Calculated properties

| Crystal | Space group | System | observed | Theory | Remark | Result |
|---|---|---|---|---|---|---|
| wurtzite zinc telluride | - | - | ZnTe (F-43m): electronic permittivity = 7.28 (300 K) | GGA-PBE | doubtful | orientationally averaged electronic relative permittivity εr,∞ 8.784 |
| orthorhombic LiGaAsCl | No. 24 | under an applied pressure of 1.5 GPa | - | GGA-PBE | doubtful | orientationally averaged electronic relative permittivity εr,∞ 6.411 |
| trigonal InAlN2 | No. 156 | under an applied pressure of 20 GPa | - | GGA-PBEsol | doubtful | orientationally averaged electronic relative permittivity εr,∞ 5.893; n_avg (long-wavelength limit, mean over directions) 2.428 |
| Li2HfF6 | P-31m | - | - | GGA-PBEsol | - | orientationally averaged electronic relative permittivity εr,∞ 2.272; n_avg (long-wavelength limit, mean over directions) 1.507; birefringence n∥ − n⊥ relative to the optic axis 0.009 |
| orthorhombic barium titanate | - | biaxial ε∥ = +1%, (001) plane | unstrained BaTiO3 (P4mm): electronic permittivity = 5.4; unstrained BaTiO3 (orthorhombic, Amm2): refractive index = 2.395 (at 589 nm, least principal value) | DFT-LDA | - | orientationally averaged electronic relative permittivity εr,∞ 5.596; n_avg (long-wavelength limit, mean over directions) 2.366 |
| zinc-blende gallium nitride | No. 216 | under an applied pressure of 8 GPa | GaN (zincblende, F-43m) at ambient pressure: electronic permittivity = 5.3 (300 K) | GGA-PBEsol | - | orientationally averaged electronic relative permittivity εr,∞ 5.714 |
| rutile SnO2 | P42/mnm | - | electronic permittivity = 3.9 (rutile), refractive index = 2 (rutile, approximate) | GGA-PBEsol | doubtful | orientationally averaged electronic relative permittivity εr,∞ 4.635; n_avg (long-wavelength limit, mean over directions) 2.153 |
| elpasolite dipotassium sodium hexafluoroaluminate | - | biaxial ε∥ = +1.5%, (111) plane | unstrained K2NaAlF6 (elpasolite, Fm-3m): refractive index = 1.376 (at 589 nm) | PBE+D3(BJ) | - | orientationally averaged electronic relative permittivity εr,∞ 1.955; n_avg (long-wavelength limit, mean over directions) 1.398; birefringence n∥ − n⊥ relative to the optic axis 0.000 |
| tetragonal GaAlAs2 | No. 115 | -4.5% biaxial strain parallel to (001), zero out-of-plane strain | - | GGA-PBEsol | doubtful | orientationally averaged electronic relative permittivity εr,∞ 10.72 |
| cubic cesium silver indium chloride | - | +1% axial strain in the [111] direction | - | GGA-PBEsol | doubtful | orientationally averaged electronic relative permittivity εr,∞ 3.983; n_avg (long-wavelength limit, mean over directions) 1.996 |
| InAl3P2As2 | Pmm2 | +1.5% biaxial strain in the (010) plane | - | GGA-PBEsol | doubtful | orientationally averaged electronic relative permittivity εr,∞ 9.882 |
| trigonal cesium antimony iodide | No. 164 | biaxial ε∥ = +1.6%, (0001) plane | - | GGA-PBE | - | orientationally averaged electronic relative permittivity εr,∞ 5.001; n_avg (long-wavelength limit, mean over directions) 2.236 |
| trigonal HfZrS4 | No. 164 | cell parameters taken from HfTiS4 | - | PBE+D3(BJ) | doubtful | orientationally averaged electronic relative permittivity εr,∞ 12.04; n_avg (long-wavelength limit, mean over directions) 3.470 |
| rock-salt magnesium sulfide | No. 225 | - | electronic permittivity = 5.11 (rock-salt), refractive index = 2.271 (B1, at 589 nm) | PBE+D3(BJ) | - | orientationally averaged electronic relative permittivity εr,∞ 5.425; n_avg (long-wavelength limit, mean over directions) 2.329; birefringence n∥ − n⊥ relative to the optic axis 0.000 |
| orthorhombic hafnium germanate | No. 65 | cell parameters taken from TiGeO4 | - | GGA-PBE | - | orientationally averaged electronic relative permittivity εr,∞ 4.468; n_avg (long-wavelength limit, mean over directions) 2.114 |
| RbZnCO3F | P-6m2 | - | - | DFT-LDA | doubtful | orientationally averaged electronic relative permittivity εr,∞ 3.146; n_avg (long-wavelength limit, mean over directions) 1.774 |
| B1 lead telluride | - | biaxial ε∥ = -1.5%, (110) plane | PbTe (Fm-3m): electronic permittivity = 34.2 (5.6e+16 carriers per cm³, 300 K, p-type); unstrained PbTe (Fm-3m): refractive index = 5.5 (infrared, over 3.5-40 um) | GGA-PBE | doubtful | orientationally averaged electronic relative permittivity εr,∞ 27.85; n_avg (long-wavelength limit, mean over directions) 5.277 |
| trigonal Ga5AlP6 | No. 156 | biaxial ε∥ = +1%, (0001) plane | - | GGA-PBE | doubtful | orientationally averaged electronic relative permittivity εr,∞ 10.09 |
| Ga2AlPAs2 | I-4m2 | -2.4% biaxial strain in the (100) plane | - | GGA-PBEsol | doubtful | orientationally averaged electronic relative permittivity εr,∞ 11.07; n_avg (long-wavelength limit, mean over directions) 3.328 |
| β-Si3N4 | P63/m | started as P63/m | electronic permittivity = 4 | r²SCAN | - | orientationally averaged electronic relative permittivity εr,∞ 4.013 |
| gamma-indium sulfide | No. 164 | - | In2S3 (β, I41/amd): electronic permittivity = 6.5 (300 K, n-type); In2S3 (γ, P-3m1): refractive index = 3.06 (300 K, As-doped) | PBE+D3(BJ) | doubtful | orientationally averaged electronic relative permittivity εr,∞ 7.971; n_avg (long-wavelength limit, mean over directions) 2.823 |
| cubic aluminum antimonide | No. 216 | - | electronic permittivity = 10.24 (cubic) | PBE+D3(BJ) | - | orientationally averaged electronic relative permittivity εr,∞ 11.74 |
| rhombohedral GeSi11 | No. 146 | - | - | DFT-LDA | doubtful | orientationally averaged electronic relative permittivity εr,∞ 13.57 |
| InGa2P3 | P3m1 | +0.5% biaxial strain in the (0001) plane | - | GGA-PBEsol | doubtful | orientationally averaged electronic relative permittivity εr,∞ 11.24; n_avg (long-wavelength limit, mean over directions) 3.353 |
| c-boron phosphide | - | - | electronic permittivity = 7.8 (300 K), refractive index = 3 | GGA-PBE | - | orientationally averaged electronic relative permittivity εr,∞ 9.158; n_avg (long-wavelength limit, mean over directions) 3.026; birefringence n∥ − n⊥ relative to the optic axis 0.000 |
| trigonal NaLi2H3 | No. 164 | +2% strain along [11-20], no Poisson relaxation | - | PBE+D4 | - | orientationally averaged electronic relative permittivity εr,∞ 3.700 |
| trigonal Al3As2Sb | No. 156 | - | - | r²SCAN | doubtful | orientationally averaged electronic relative permittivity εr,∞ 9.014; n_avg (long-wavelength limit, mean over directions) 3.002 |
| orthorhombic CdZnSSe | No. 25 | biaxial ε∥ = +2%, (010) plane | - | GGA-PBE | doubtful | orientationally averaged electronic relative permittivity εr,∞ 7.059; n_avg (long-wavelength limit, mean over directions) 2.657 |
| hexagonal CsBa2AsCl2 | No. 187 | +0.75% axial strain in the [11-20] direction | - | GGA-PBE | doubtful | orientationally averaged electronic relative permittivity εr,∞ 4.708 |
| α-cristobalite SiO2 | P41212 | +2% uniaxial strain along [110] | unstrained SiO2 (P41212): electronic permittivity = 2.21 (in the basal plane); unstrained SiO2 (keatite, P41212): refractive index = 1.52 (at 589 nm, single listed value) | GGA-PBE | - | orientationally averaged electronic relative permittivity εr,∞ 2.195; n_avg (long-wavelength limit, mean over directions) 1.482; lowest zone-center optical phonon frequency (negative if imaginary) 27.67 cm-1 |
| orthorhombic Al4PAs2Sb | No. 25 | biaxial ε∥ = +2%, (001) plane | - | GGA-PBEsol | doubtful | orientationally averaged electronic relative permittivity εr,∞ 10.28; n_avg (long-wavelength limit, mean over directions) 3.207 |
| cesium silver antimony chloride double perovskite | - | shear strain of +5.4% between the [110] and [001] directions | - | GGA-PBEsol | - | orientationally averaged electronic relative permittivity εr,∞ 4.848; n_avg (long-wavelength limit, mean over directions) 2.202 |